Computed values

DFT-PBEsol gives carbon-site silicon (Si_C) (site 2 of 3) in Ta4TiC5 (R-3m) (1-in-20 replacement) a density of states within about 0.4 eV of the Fermi level of 0.307 states/eV per atom. PET-OMat-S+D3(BJ) (machine-learned potential) predicts that copper-site molybdenum (Mo_Cu) in chalcopyrite CuGaTe2 (1-in-16 replacement) has a substitution energy of 2.97 eV. DFT-r2SCAN predicts that GaAlS3 (Cmc2_1) has a calculated band gap of 3.04 eV. OFR2 predicts that Pt2NiAl3 (R3m) has a density of states within about 0.4 eV of the Fermi level of 0.509 states/eV per atom. DFT-r2SCAN predicts that AgF (P6_3/mmc) has a volume of 14.2 Å³ per atom. When AgF (Fm-3m) is measured, the volume is 14.89 Å³/atom (diffraction). DFT-PBEsol predicts that Ba2ScPd4Sn3 (P-4m2) has a density of states within about 0.4 eV of the Fermi level of 0.644 states/eV per atom. HSE03 predicts that Au3In2Sn(010) (P2_1/m) (5.8 Å slab) has a density of states within about 0.2 eV of the Fermi level of 0.329 states/eV per atom. BLYP gives rubidium-site barium (Ba_Rb) in Rb2KVOF5 (I4mm) (1-in-6 replacement) a net spin moment of the cell of 4 μB and a largest spin moment on one atom of 1.354 μB.